DFT results

formula; space group; theory; result; expt.
Be4OI6; R3; r2SCAN+rVV10; cell volume per atom 30.4 Å^3/atom; -
PTeO3F3; Cc; r²SCAN; formation energy -2.15 eV/atom; -
trigonal Y₂O₂S; -; DD-RSH-CAM with spin-orbit coupling; calculated electronic band gap 4.85 eV; band gap 4.6 eV
Ac₄C₂Cl₅; Immm, No. 71; r2SCAN+rVV10; formation energy -1.93 eV/atom; -
Cs₂NaCeCl₆; Fm3̄m, No. 225; r²SCAN; "volumetric mass density 3.24 g cm⁻³; decomposition energy (negative if stable) -4 meV per atom; cohesive energy 3.87 eV/atom"; -
NaFe₄S₄; P2/m, No. 10; HSE06; calculated electronic band gap 0.80 eV; -
Mn₄Rh; I4/m, No. 87; GGA-PBE; formation energy -0.05 eV/atom; -
BiInO₃; Pnma, No. 62; HSE06; calculated electronic band gap 3.74 eV; -
Cr₃ReO₈; P2/m, No. 10; r²SCAN; net magnetic moment μ 0.75 Bohr magnetons per atom; -
CeAu₂Si₂; I4/mmm, No. 139; GGA-PBE; formation energy -0.59 eV/atom; -
Mn₂Fe₂Cu; P4/mmm, No. 123; r²SCAN; "largest site-resolved magnetic moment 3.69 μ_B; μ_0M_s 0.93 T; spin polarization ratio at the Fermi energy (absolute value) 26 %; ferromagnetic stabilization energy relative to the lowest competing magnetic order -121 meV per magnetic atom"; -
costibite (CoSbS); -; r²SCAN; net magnetic moment μ 0.00 Bohr magnetons per atom; -
HeCoF₃; I4/mcm, No. 140; r2SCAN+U fit to orders; "spin-wave bandwidth from exchange constants fitted to magnetic orderings 102 meV; paramagnetic Curie temperature θ_p by total-energy mapping of magnetic orders -868 K; spin-wave velocity (total-energy mapping) 32.5 km/s; mean-field Néel temperature T_N from energy mapping 773 K"; -
BeSiN₂; P4̄m2, No. 115; r²SCAN; cell volume per atom 8.3 Å^3/atom; BeSiN2 (Pna21): volume 8.36 Å³/atom (diffraction)
EuPtCd₂; Cmcm, No. 63; r²SCAN; "G-modulus 26 GPa; Young's modulus E 69 GPa"; -
Tl₂NiCoCl₆; P4/mmm, No. 123; r2SCAN+U+rVV10; "largest site-resolved magnetic moment 2.62 μ_B; μ_0M_s 0.00 T; ferromagnetic stabilization energy relative to the lowest competing magnetic order -116 meV per magnetic atom"; -